Simulation summary

tetragonal SiS2 (space group P42/nmc, tetragonal) was studied in r2SCAN+rVV10, where its atomic volume equals 20.8 Å^3/atom. Measurements on SiS2 (I-42d) find a volume of 21.34 Å³/atom (diffraction).
Within mBJ, tetragonal In2SnS (space group I-42d, tetragonal) is found to have a computed smallest direct gap of 0.207 eV.